LDA run on InGaZnO4 (No. 74), neutral vacancy on the O sublattice (next to 1 Ga, 2 In and 1 Zn), 28 atoms/cell finished: calculated largest Eg near the Fermi energy = 0.730 eV, calculated energy gap between occupied and unoccupied states = 0.730 eV; vs experiment: undoped InGaZnO4 (R-3m): band gap 3.27 eV (powder, optical gap)
GGA-PBEsol run on Zr4As5P3 (No. 6) finished: electronic DOS in a window of about ±0.4 eV centered on the Fermi energy = 0.186 states/eV per atom
GGA-PBEsol run on orthorhombic perovskite RbNbO3 finished: lattice parameter a = 3.984 Å, lattice parameter b = 5.794 Å, length of lattice vector c = 5.821 Å; vs experiment: a = 3.994, b = 5.822, c = 5.865 Å (orthorhombic perovskite, single crystal, 293 K, single-crystal XRD, on the paper's own axes)
GGA-PBE run on MgCdZn2O4(11-20) surface (No. 156), slab thickness = 6.7 Å finished: calculated Eg (direct) = 1.458 eV
GGA-PBE run on t-Te, substitutional Bi atom, 1-in-27 replacement (remark: doubtful: it includes the strain energy of another functional's geometry) finished: ΔE_sub = -0.16 eV
GGA-PBEsol run on Mg3Zn3S5Se (No. 156), Sb atom occupying a Zn lattice site (site 1 of 3), 1-in-12 replacement finished: lattice parameter a = 3.957 Å, length of lattice vector c = 19.41 Å, ⟨d⟩ from the doped site to its 4 NNs = 2.704 Å, relative change in mean atomic volume = 2.509 %
GGA-PBE run on Ru, thin (001)-oriented layer, t ≈ 9 Å, outermost Ru atoms replaced with Ir finished: work function φ = 5.39 eV
GGA-PBEsol run on MoP4(010) surface (No. 15), slab thickness = 11.1 Å finished: calculated band gap Eg = 0.00 eV
MACE-MPA-0 (machine-learned potential) run on Cu6Te2SSe3 (No. 156) finished: highest zone-center phonon frequency of the computed cell = 279.0 cm^-1
GGA-PBE run on Fe7Co6Ni (P2/m), neutral Co vacancy (site 2 of 3), 28-atom cell finished: average outward movement of the atoms coordinating the defect site = -0.086 Å, max. displacement of host atoms = 0.110 Å
GFN1-xTB (tight binding) run on SnSi5C3Ge3 (No. 156) finished: electronic DOS in a window of about ±0.4 eV centered on the Fermi energy = 0.105 states/eV per atom
revPBE+D3(BJ) run on AgTe2Se (No. 139) finished: highest zone-center phonon frequency of the computed cell = 151.6 cm^-1